First-principles data

## TiCoPtCu (space group Pmmm)
GGA-PBE results
remark: doubtful: it includes the strain energy of another functional's geometry
energy of formation: -0.44 eV per atom

## Cs2IBr (space group P4/mmm), 1 + 1 superlattice
PET-OMat-S (machine-learned potential) results
energy of formation: -1.75 eV per atom

## Fe2PtNi (space group P4/mmm, no. 123), (4+4) SL
GGA-PBE results
volume: 12.7 Å³ per atom

## Sn2SiGeC4 (space group P3m1), 2 + 2 superlattice
PBEsol+D3(BJ) results
mean electron mass: 0.34 electron masses

## In2Te3, two-dimensional crystal, bilayer, 0° twist, Te atop In
LDA (VWN) results
density of states within about 0.2 eV of the Fermi level: 0.553 states/eV per atom

## WNbSSe3 (space group Pmm2, no. 25)
LDA results
density of states within about 0.4 eV of the Fermi level: 0.430 states/eV per atom

## InZnPS (space group R3m, no. 160)
GGA-PBEsol results
hole mass (harmonic mean over directions): 0.204 m_e

## ordered Al0.5In0.5B2P2As (space group P-4m2, no. 115), (2+2) SL
GGA-PBEsol results
density: 4.081 g/cm³
mean distance to the nearest neighbour: 2.098 Å
lattice constant a: 3.466 Å
lattice constant c: 31.09 Å
mean distance from In to its 4 nearest neighbours: 2.471 Å
mean distance from Al to its 4 nearest neighbours: 2.314 Å

## ordered In0.5Ga0.5S, two-dimensional crystal, bilayer, 180° twist, S on top of S
HSE06+D3(BJ) results
calculated band gap: 2.46 eV

## LaCuSn (space group P63/mmc)
GGA-PBE results
remark: doubtful: it includes the strain energy of another functional's geometry
energy of formation: -0.58 eV per atom

## fcc Pd
LDA results
Drude plasma energy (mean over directions): 7.620 eV
resistivity times mean free path, ρλ (mean over directions): 3.970 10⁻¹⁶ Ω m²
measured: plasma energy = 5.46 eV (Drude fit by eye to infrared optical constants)

## ordered GaP0.25As0.25Sb0.5 (space group Cm, no. 8)
LDA results
remark: doubtful: it includes the strain energy of another functional's geometry
energy of formation: -0.18 eV per atom

## WSSe, sheet, two layers, turned 180°, S over Se
HSE06 results
remark: doubtful
ionization potential: 4.82 eV

## Sr2SeSO6 (space group Pm, no. 6), (1+1) SL
GGA-PBEsol results
remark: doubtful
hole mass (harmonic mean over directions): 2.719 m_e

## HgPbTe2, two-dimensional crystal, bilayer, 0° twist, Te atop Hg
rev-vdW-DF2 results
remark: doubtful
electron affinity: 4.98 eV

## ordered Zr0.5Ti0.5Se2 (space group P-3m1, no. 164), (2+2) SL
LDA results
calculated band gap: 0.00 eV

## ordered RbLiSe0.5S0.5 (space group P2_1/m, no. 11), (2+2) SL
r²SCAN results
density: 3.273 g/cm³
mean distance to the nearest neighbour: 2.805 Å
lattice constant a: 7.401 Å
lattice constant b: 4.503 Å
lattice constant c: 9.010 Å
β of the conventional cell: 90.02 °

## AlTaTi2C2 (space group P6_3/mmc, no. 194)
r²SCAN results
remark: doubtful: it includes the strain energy of another functional's geometry
energy of formation: -0.86 eV per atom

## InGaSeTe, sheet
PBE+D3(BJ) results
energy of formation: -0.26 eV per atom

## L10 PdAg, (1+1) SL
GGA-PBE results
volume: 16.4 Å³ per atom

## MoTe2, two-dimensional crystal
rev-vdW-DF2 results
calculated band gap: 1.13 eV

## Ni2PtPdCo2 (space group P3m1, no. 156), (2+2) SL
GGA-PBEsol results
density of states within about 0.4 eV of the Fermi level: 1.193 states/eV per atom
spin polarisation near the Fermi level: -64.86 %
largest spin moment on one atom: 1.853 μB

## ordered AlAs0.5P0.5 (space group P-4m2, no. 115), (2+2) SL
GFN1-xTB (tight binding) results
volume: 21.5 Å³ per atom

## MoHfC2 (space group P-3m1, no. 164)
LDA results
calculated band gap: 0.00 eV

## RbNbO3 (space group P4mm)
HSE06@PBE results
calculated band gap: 3.56 eV

## ordered Sn0.5Ge0.5Se0.5Te0.25S0.25 (space group Pm, no. 6), (2+2) SL
LDA results
mean electron mass: 0.23 electron masses

## VTiGe2 (space group Immm, no. 71)
GGA-PBE results
density of states within about 0.4 eV of the Fermi level: 0.651 states/eV per atom

## Sc2O3 (space group P-3m1)
MACE-MPA-0 (machine-learned potential) results
energy of formation: -3.58 eV per atom
measured: Sc2O3 (C-type (bcc), Ia-3): formation enthalpy = -3.957 eV/atom (298.15 K)

## MoWO6 (space group Fm-3m), 1 + 1 superlattice
GGA-PBE results
density: 5.568 g/cm³
mean distance to the nearest neighbour: 1.910 Å
lattice constant a: 7.653 Å
mean distance from W to its 6 nearest neighbours: 1.918 Å
mean distance from Mo to its 6 nearest neighbours: 1.909 Å

## ordered Hf0.5Ti0.5TaN2 (space group P2/m, no. 10)
LAK results
density of states within about 0.4 eV of the Fermi level: 0.388 states/eV per atom

## Ag5CuInSn (space group Pmm2), 1 + 1 superlattice
GGA-PBE results
density of states within about 0.4 eV of the Fermi level: 0.291 states/eV per atom

## V2CAs (space group P63/mmc)
GGA-PBEsol results
density of states within about 0.4 eV of the Fermi level: 0.572 states/eV per atom